First-principles data

praseodymium dititanate (Fd-3m); r2SCAN meta-GGA (remark: 4f moments left out); net magnetic moment: 0.00 μB/atom
La2Ge2Se (R-3m), (01-15) surface; r²SCAN+D4; work function: 3.11 eV
CuZn3InS5 (P1); r²SCAN+rVV10; net magnetic moment: 0.00 μB/atom
Ag2MgGeO4 (Pc); DD-r²SCANH with spin-orbit coupling; theoretical band gap: 3.10 eV
Zn3BeS4 (I-42m), temperature: 300, grain: 20, mass of: Be, mass: 65.4; Boltzmann equation in r²SCAN, with Be's mass set to 65.4; share of the lattice thermal conductivity that is tunnelling between modes at 300 K by the Boltzmann equation in r2SCAN, with one element's mass changed: 0.67 %; share of the heat-carrying phonons' scattering that is by four-phonon collisions at 300 K by the Boltzmann equation in r2SCAN, with one element's mass changed: 12.3 %; free path beyond which half of the heat is carried at 300 K by the Boltzmann equation in r2SCAN, with one element's mass changed: 276.9 nm; lattice thermal conductivity along a at 300 K by the Boltzmann equation in r2SCAN, with one element's mass changed: 26.92 W/(m K); lattice thermal conductivity along b at 300 K by the Boltzmann equation in r2SCAN, with one element's mass changed: 26.92 W/(m K); lattice thermal conductivity along c at 300 K by the Boltzmann equation in r2SCAN, with one element's mass changed: 27.75 W/(m K)
gadolinium titanate (Fd-3m); HSE06 hybrid DFT; theoretical band gap: 4.42 eV; vs measured: band gap 3.5 eV (cubic pyrochlore)
CuHgSI (Pna21); r²SCAN+rVV10; density: 6.79 g/cm³; energy above competing phases: 20 meV/atom; cohesive energy: 2.61 eV/atom; vs measured: CuHgSI (orthorhombic, low-temperature): density 6.71 g/cm³
cadmium tin diphosphide chalcopyrite; HSE06 hybrid DFT; formation energy: -0.17 eV/atom; vs measured: formation enthalpy -89.8 kJ/mol, or -0.233 eV/atom
BaMg5As4 (P-3m1); HSE06 hybrid DFT; theoretical band gap: 1.36 eV
NdMo6Te4Se4 (R3), ISPIN = 1; r²SCAN+rVV10; volume: 23.0 Å³/atom
YPt2In (P63/mmc); r2SCAN meta-GGA; phonon-limited resistivity at 300 K: 22.7 μΩ cm
In2AlP3 (I-4m2); HSE06 hybrid DFT; theoretical least direct gap: 2.12 eV; theoretical band gap with spin-orbit coupling: 2.08 eV; density: 4.06 g/cm³; energy above competing phases: 16 meV/atom
Ca2ZnAsN (P21/m); r²SCAN+rVV10; volume: 19.3 Å³/atom
stannite Cu2CdSiTe4 (I-42m); strained cells' levels (r²SCAN, without spin-orbit coupling); electrons' deformation potential: 5.0 eV
Cu2CdSnSeS3 (Cm); r2SCAN meta-GGA; volume: 22.0 Å³/atom
Cr3B4 (Immm); DFT (PBEsol); volume: 7.8 Å³/atom; vs measured: volume 8.20 Å³/atom (diffraction)